{"formula": "rhombohedral Bi2Se3", "sg": "R-3m", "case": "Co substituting for Bi, 1 in 14", "xc": "r2SCAN+rVV10", "theoretical largest gap near EF [eV]": 0.757, "theoretical energy of the lowest unoccupied state relative to the highest occupied state [eV]": 0.757, "measured": "undoped Bi2Se3 (rhombohedral tetradymite, R-3m): band gap 0.22 eV (10 K, luminescence)"}
{"formula": "tetragonal PdAuIn2", "sg": "P4/mmm, tetragonal", "xc": "TM", "remark": "doubtful", "electronic DOS in a window of about ±0.4 eV centered on the Fermi energy [states/eV per atom]": 0.271}
{"formula": "trigonal Nb3W2Mo4(10-10)", "sg": "P-3m1, trigonal", "case": "d_slab = 11.7 Å", "xc": "r2SCAN+SOC", "remark": "doubtful", "electronic DOS in a window of about ±0.2 eV centered on the Fermi energy [states/eV per atom]": 0.683}
{"formula": "moissanite-6H (SiC)", "case": "Nb dopant on a Si site (site 2 of 3), 1 in every 24 substituted", "xc": "r2SCAN+D3(BJ)-ATM", "net spin magnetisation per cell [Bohr magnetons]": 0.938, "maximum atom-resolved spin moment [Bohr magnetons]": 0.412}